Calculations on Sn3Si4Ge7 (#8) with PBEsol yield an atomic volume of 24.2 Å³ per atom.

With r2SCAN+rVV10, we obtain for Ge2BiInS5 (#156) an atomic volume of 22.6 Å³ per atom.

Calculations on CuGaO2 (copper(I) gallium oxide) (#160) (at 1.5 GPa) with WC yield an atomic volume of 11.8 Å³ per atom. Experiment gives CuGaO2 (R-3m) at ambient pressure a volume of 11.32 Å³/atom (diffraction).

With MACE-MPA-0+D3(BJ) (machine-learned potential), we obtain for K3GaSe3 (#14) (-4.5% biaxial strain in the (010) plane, other dimensions held) an elastic strain energy of 25.64 meV/atom and an avg. in-plane stress (+ = tension) of -3.433 GPa.

With PBE, we obtain for MoSiC2 (#186) (-1% biaxial strain in the (0001) plane) a unit-cell parameter a of 3.083 Å, a lattice parameter c of 11.24 Å, a density ρ of 5.315 g/cm^3, a mean distance to the closest neighbouring atom of 1.928 Å, a shortest bond length from Si to its first coordination sphere of 1.869 Å and a maximum first-shell Si–neighbour separation r_max of 1.954 Å.

Calculations on SbNbH8 (#65) with PBE+D3(BJ) yield a density ρ of 4.033 g/cm^3, a mean distance to the closest neighbouring atom of 1.468 Å, a unit-cell parameter a of 3.596 Å, a cell length b of 5.751 Å, a lattice parameter c of 8.867 Å and an average H-site bond length (first coordination sphere) of 1.348 Å.

With rev-vdW-DF2, we obtain for W2Sn3S5Se5 (P3m1) a density ρ of 6.290 g/cm^3, a mean distance to the closest neighbouring atom of 2.575 Å, a unit-cell parameter a of 3.600 Å, a lattice parameter c of 30.09 Å and an average of the 6 shortest interatomic distances from the W site of 2.513 Å.

Calculations on SrPbF4 (#129) with r2SCAN+D3(BJ) (remark: doubtful) yield a unit-cell parameter a of 4.451 Å and a lattice parameter c of 9.632 Å.

Calculations on ZrSnS3Se (P3m1) with PBE (remark: doubtful: it includes the strain energy of another functional's geometry) yield an E_form of -0.88 eV atom⁻¹.

Calculations on LaPtBi (lanthanum platinum bismuthide) (#216) (on the lattice of LuPtBi) with PET-OMat-S (machine-learned potential) yield a polycrystalline longitudinal sound velocity of 4.178 km/s, a speed of sound (shear waves, polycrystal) of 2.031 km/s and a Debye temperature (elastic) of 233.4 K.

With PBE, we obtain for Al2AsSb (#156) (remark: without LO-TO splitting) a highest-frequency Γ mode without LO–TO splitting of 345 1/cm.

With MACE-MPA-0 (machine-learned potential), we obtain for alpha-Sr3P2O8 (R-3m) (+1.6% biaxial strain in the (0001) plane) an atomic volume of 13.6 Å³ per atom. As measured, unstrained Sr3P2O8 (R-3m) has a volume of 12.76 Å³/atom (300 K, diffraction).

With PBE, we obtain for Sn7Ge3Si2 (#156) (-0.8% uniaxial strain along [1-100]) an elastic strain energy of 0.084 meV/atom and a tension-positive uniaxial stress of -0.159 GPa.

Calculations on CsCrCl3 (P63/mmc) (on the lattice of CsCuCl3) with PBEsol yield a mean distance to the closest neighbouring atom of 2.669 Å and an average of the 6 shortest interatomic distances from the Cr site of 2.452 Å.

Calculations on NaLiFe2As2 (#99) with MACE-MPA-0 (machine-learned potential) yield an atomic volume of 15.8 Å³ per atom.

Calculations on Fe4STe3 (P4mm) with PBE+D3(BJ) yield a mean density of states in a window of roughly ±0.2 eV centred on EF of 0.682 states/eV per atom, a spin polarisation near the Fermi level of -6.76 %, a highest spin moment of any atom of 1.928 μB and an E − E(Pmm2) of -20.88 meV/atom.

With LDA, we obtain for CrMo2N3 (P-3m1) (on the lattice of WMo2N3) (remark: doubtful) a calculated bandgap of 0.00 eV.

Calculations on Sr2BiTaO6 (#123) with SevenNet-0 (machine-learned potential) (remark: without LO-TO splitting) yield a highest-frequency Γ mode without LO–TO splitting of 731 1/cm.

Calculations on an isolated sheet of MoS2 (moly disulfide) (+3.6% biaxial strain in its plane) with PBE yield an elastic strain energy of 36.17 meV/atom and a mean in-plane stress (σxx + σyy)/2 (negative in compression) of 5.147 N/m.

Calculations on a sheet of HfZrS2Se2 (-1% biaxial strain in its plane) with PBEsol yield a mean distance to the closest neighbouring atom of 2.564 Å, a geometric thickness (center to center of the outermost atoms) of 3.248 Å, a shortest bond length from Zr to its first coordination sphere of 2.528 Å and a maximum first-shell Zr–neighbour separation r_max of 2.677 Å.

With PET-OMat-S (machine-learned potential), we obtain for ZrMn2 Laves phase (+0.75% uniaxial strain along [11-20]) an elastic strain energy of 0.156 meV/atom and a tension-positive uniaxial stress of 0.463 GPa.

With MACE-MPA-0 (machine-learned potential), we obtain for WSiC2 (#186) (-3% biaxial strain in the (0001) plane, other dimensions held) an elastic strain energy of 31.42 meV/atom and an avg. in-plane stress (+ = tension) of -16.33 GPa.

With r2SCAN, we obtain for NbCrN2 (P-6m2) a mean density of states in a window of roughly ±0.2 eV centred on EF of 0.558 states/eV per atom, an average Fermi velocity of 2.015 10⁵ m/s, a spin polarisation near the Fermi level of 82.88 % and a highest spin moment of any atom of 1.035 μB.

With LDA, we obtain for romarchite (tin(II) oxide) a mean density of states in a window of roughly ±0.2 eV centred on EF of 0.054 states/eV per atom.